Simulation summary

## L12 Cu3Pd, (311) surface plane, 6.6 Å film
HISS results
computed band gap: 0.00 eV
observed: bulk Cu3Pd (Fm-3m): band gap 0 eV (a metal, no gap)

## NiCu2Al2 (Cm), (010) surface, 3.5 Å film
DFT-HSE06 results
computed band gap: 0.00 eV

## cesium lead iodide (CsPbI3) (Cmcm)
BEEF-vdW results
computed band gap: 2.52 eV

## rubidium cadmium zinc oxide (Rb2CdZn2O4) (C2/m), (110) surface plane, 13.1 Å film
N12-SX results
remark: doubtful: the cells may differ in a second way, such as a distortion that only some of them made, so their differences needn't come from the stated change
computed band gap: 2.93 eV

## Ni-Cu compound NiCu, (001)-oriented film, about 12 Å thick, with Ag for the outermost Cu
DFT-r2SCAN results
computed band gap: 0.00 eV

## Z phase (CrNbN), (110) surface plane, 6.4 Å film
DFT-PBEsol results
computed band gap: 0.00 eV

## SnCd2GeAs4 (I-42m)
r2SCAN+D3(BJ)-ATM results
computed band gap: 0.00 eV

## radium strontium sulfide (RaSr2S3) (P-3m1), (11-20) surface plane, 8.7 Å film
DFT-PBEsol results
computed band gap: 2.18 eV

## Pt3Se4Te2 (Cm), 2D sheet, 1 layer
r2SCAN+D3(BJ)-ATM results
computed band gap: 1.17 eV

## Ti-Nb-Zn compound TiNb2Zn6 (P6/mmm)
DFT-PBEsol results
computed band gap: 0.00 eV

## Pt7ZnSi2 (I4/mmm), (100) surface, 3.9 Å film
DFT-HSE06 results
computed band gap: 0.00 eV

## rhodium nickel germanide (Rh4Ni3Ge) (I4/mmm), (100) surface plane, 7.6 Å film
DFT-HSE06 results
computed band gap: 0.00 eV

## ZrMoTiSe3Te3 (Cm)
SCAN+rVV10 results
computed band gap: 0.00 eV

## Zr2PS2 (R-3m), 2D sheet, 2 layers
DFT (LDA) results
computed band gap: 0.00 eV

## Ca2MgWO6 (P21/c), (010) surface, 8.3 Å film
HISS+SOC results
computed band gap: 4.12 eV

## francium hafnium telluride (Fr4HfTe4) (I-42m), (110) surface plane, 16.4 Å film
DFT-HSE06 results
computed band gap: 2.62 eV

## mercury lead bromide (HgPb2Br4) (C2/m), (110) surface plane, 12.7 Å film
DFT-HSE06 results
computed band gap: 2.56 eV

## Mg-La-Ag compound Mg2La3Ag (P4/mmm), (110) surface plane, 11.0 Å film
r2SCAN+SOC results
computed band gap: 0.00 eV

## Al2SbBi (I-42d)
DFT-HSE06 results
computed band gap: 1.22 eV

## ordered Zr0.5Ti0.5Si2 (Pmma), (100) surface plane, 5.4 Å film
DFT-HSE06 results
computed band gap: 0.00 eV

## ordered Cd0.8Hg0.2Te (Cm), (010) surface plane, 4.6 Å film
DFT-HSE06 results
computed band gap: 2.54 eV
observed: bulk Cd0.8Hg0.2Te (alloy, F-43m): band gap 1.05 eV (300 K, optical transmission)

## aluminum carbide (Al2C) (P-3m1)
DFT-r2SCAN results
computed band gap: 0.00 eV

## scandium indium aluminum nitride (ScIn3Al3N7) (Cm)
DFT-HSE06 results
computed band gap: 2.32 eV

## Cd3Mg2SeTe4 (R3m), (11-20) surface plane, 4.5 Å film
HSE12 results
computed band gap: 3.32 eV

## Ta-Au compound TaAu4 (I4/mmm)
DFT-PBEsol results
remark: doubtful: it relaxed to a cell whose proportions differ from the given one's by over 8%
computed band gap: 0.00 eV

## chromium manganese iridium silicide (CrMnIrSi), (110)-oriented film, about 8 Å thick
PBEsol+DMFT results
computed band gap: 0.00 eV

## hafnium zirconium nitride (Hf2Zr3N4) (P-3m1), (10-11) surface plane, 5.4 Å film
DFT (LDA) results
computed band gap: 0.00 eV

## Ag-Cu compound Ag3Cu4 (Fmmm)
N12 results
computed band gap: 0.00 eV

## Ba-Ir-Rh-Cu compound BaIrRhCu (R3m), (11-20) surface plane, 6.5 Å film
PBEsol+DMFT results
computed band gap: 0.00 eV

## rubidium scandium telluride (RbScTe2) (P6_3/mmc), (11-20) surface plane, 6.4 Å film
DFT-HSE06 results
computed band gap: 1.71 eV

## P4N6O (Pnnm), (010) surface plane, 10.3 Å film
DFT-HSE06 results
computed band gap: 3.73 eV

## Sr-Rh-Zn compound SrRh2Zn, (11-20)-oriented film, about 11 Å thick (on the ordered crystal's own axes)
DFT-HSE06 results
computed band gap: 0.00 eV